Computed values

At the r2SCAN level, rhombohedral ScNaF4 (R-3m) shows a volume per atom of 12.0 Å^3/atom. As measured, ScNaF4 (P31) has a volume of 12.50 Å³/atom (293 K, diffraction).

At the LDA level, trigonal HgLiB2Si2 (P-3m1) (pressurized to 3 GPa) shows a near-Fermi-level density of states (DOS, window half-width ≈ 0.2 eV) of 0.243 states/eV per atom.

According to GW (G₀W₀@PBEsol), rhombohedral ordered ScGa0.5Al0.5O3 (R3) has a calculated Eg of 6.86 eV.

According to PBE, a two-dimensional (2D) nanosheet of SnBrI (remark: doubtful) has an E_vac − E_VBM of 6.44 eV.

According to MACE-MPA-0 (machine-learned potential), PbCdTe2 (P3m1) (remark: without LO-TO splitting) has a highest-frequency Γ mode without LO–TO splitting of 122 cm-1.

According to PBE, trigonal CoRu5 (P-3m1) (biaxially strained by -3% in the (0001) plane) has a near-Fermi-level density of states (DOS, window half-width ≈ 0.4 eV) of 0.963 states/eV per atom, a spin polarisation of the electronic states near the Fermi level of -2.61 %, a highest spin moment of any atom of 1.161 Bohr magnetons, an E_strain of 53.43 meV atom⁻¹ and a mean in-plane normal stress in the tension-positive convention of -22.34 GPa.

According to PBEsol, rhombohedral ordered In0.5Ga0.5As0.5Sb0.5 (R3m) (+2% axial strain in the [0001] direction) has a volume per atom of 28.9 Å^3/atom.

At the PBE+D3(BJ) level, trigonal ordered AlSe0.75S0.25 (P3m1) shows an electron effective mass m* of 0.77 m₀.